First-principles data

TiBiAl2O6 (space group P4/mmm, No. 123) | HSE | magnetic moment 0.10 μB per atom
In3Al2As5 (space group R3m, No. 160) | PET-OMat-S (machine-learned potential) | volume 27.1 Å³ per atom
sodium yttrium bromide (space group Fm-3m, No. 225) | r²SCAN | lattice constant a 11.14 Å | density 3.063 g/cm³ | mean distance to the nearest neighbour 3.000 Å
Ca5Ga2As6 (space group Pbam, No. 55), at 0.5 GPa | r²SCAN | volume 23.8 Å³ per atom; vs expt.: Ca5Ga2As6 (Pbam) at ambient pressure: volume = 23.90 Å³/atom (diffraction)
SrHfS6, 2D slab | GGA-PBE (remark: without LO-TO splitting) | highest zone-center phonon 302 cm⁻¹
BaSrHf2O6 (space group P4/mmm, No. 123), +0.5% uniaxial strain along [001] | SCAN (remark: doubtful) | hole mass (harmonic mean over directions) 1.265 m_e
Ag2GaAlO4 (space group C2/m, No. 12), at 20 GPa | GGA-PBEsol | calculated smallest direct gap 1.603 eV
MgCd3Zn3Se7 (space group R3m) | GGA-PBEsol | lattice constant a 4.142 Å | lattice constant c 71.68 Å | density 5.194 g/cm³ | mean distance to the nearest neighbour 2.503 Å | shortest distance from Cd to its first shell of neighbours 2.599 Å | longest distance from Cd to its first shell of neighbours 2.627 Å
In2ScAlO4 (space group P-3m1, No. 164) | GGA-PBE (remark: without LO-TO splitting) | highest zone-center phonon 603 cm⁻¹
Sb2Se2Te, 2D slab, +1.5% uniaxial strain in its plane, at right angles to a shortest lattice vector | r²SCAN | ionization energy 5.66 eV
KAgBr2 (space group P-3m1, No. 164) | r²SCAN | formation energy -1.27 eV per atom
Cd2InO (space group Cmcm) | GGA-PBE | volume 20.0 Å³ per atom